Calculated properties

Compound	Space group	measured	Functional	Result
Ca4InSi3	No. 25	-	DFT (r2SCAN)	C44 30.6 GPa; C55 38.6 GPa; C66 45.9 GPa
C15H12FN3O2	No. 2	-	r²SCAN+rVV10	electric field gradient (EFG) Vzz at fluorine nuclei 27.3 ×10²¹ V/m²; (Vxx − Vyy)/Vzz at the F site 0.19
Y2Ta2GeSi	No. 99	-	DFT (r2SCAN)	spectral reflectance R(λ) at 450 nm 48 %; spectral reflectance R(λ) at 550 nm 46 %; spectral reflectance R(λ) at 633 nm 48 %; spectral reflectance R(λ) at 650 nm 48 %
Mg2IrGe2	No. 12	-	DFT (r2SCAN)	G-modulus 34.7 GPa; modulus of elasticity in tension 92.6 GPa; transverse contraction ratio 0.33; ρ 7.16 g/cm³; B 91.3 GPa; AU 0.75
CaMnP4O12	No. 15	-	r²SCAN+U	electron mass 3° off the [101] direction 0.52 m_0; effective electron mass in the b direction 0.54 m_0; electron mass 10° off the [10−1] direction 0.57 m_0
TaNb3Ga2B2	No. 156	-	DFT (r2SCAN)	spectral position of the reflectivity minimum 520 nm; reflectance R(λ_dip) 45 %
InSb2Se	No. 8	-	r²SCAN+rVV10	volume-normalised absorption cross-section of a small spherical particle in water over 400–700 nm 11 μm²/μm³; volume-normalised absorption cross-section of a small spherical particle in water over 700–1350 nm 3.7 μm²/μm³
Ba10CuZn4W5O30	No. 12	-	DFT (r2SCAN)	effective mass of electrons 7.90 m_0
CrPd14Bi	No. 123	-	r²SCAN + SOC	anisotropy constant K 0.18 MJ/m³; magnetocrystalline energy 0.27 meV per magnetic atom; net spin magnetization 0.14 T
Ba3Sn2S7	P21/c	volume 28.70 Å³/atom (diffraction)	r²SCAN+rVV10	atomic volume 28.8 Å3/atom
NpTaO6	No. 12	-	hybrid DFT (HSE06)	calculated direct band gap 2.67 eV; calculated band gap in the presence of spin-orbit coupling 2.21 eV; calculated smallest direct gap including spin–orbit coupling (SOC) 2.38 eV
K3Sc2US6	C2/m	-	DFT (r2SCAN)	calculated direct band gap 0.27 eV; calculated band gap in the presence of spin-orbit coupling 0.19 eV
Zn2FeCr3O8	No. 166	-	r²SCAN+U	maximum spin moment within an atomic sphere 3.99 Bohr magnetons
K2Ge4O7	No. 164	-	hybrid DFT (HSE06)	calculated direct band gap 4.62 eV; calculated band gap in the presence of spin-orbit coupling 4.35 eV
La6RhIr2N	No. 146	-	DFT (r2SCAN)	electric field gradient (EFG) Vzz at rhodium nuclei -3.81 ×10²¹ V/m²; (Vxx − Vyy)/Vzz at the Rh site 0.00; electric field gradient (EFG) Vzz at nitrogen nuclei -0.08 ×10²¹ V/m²; (Vxx − Vyy)/Vzz at the N site 0.00; magnitude of e²qQ/h at the N site 0.039 MHz; highest N NQR frequency 0.029 MHz
MgZn2Al	P4/mmm	-	DFT (r2SCAN)	atomic volume 16.2 Å3/atom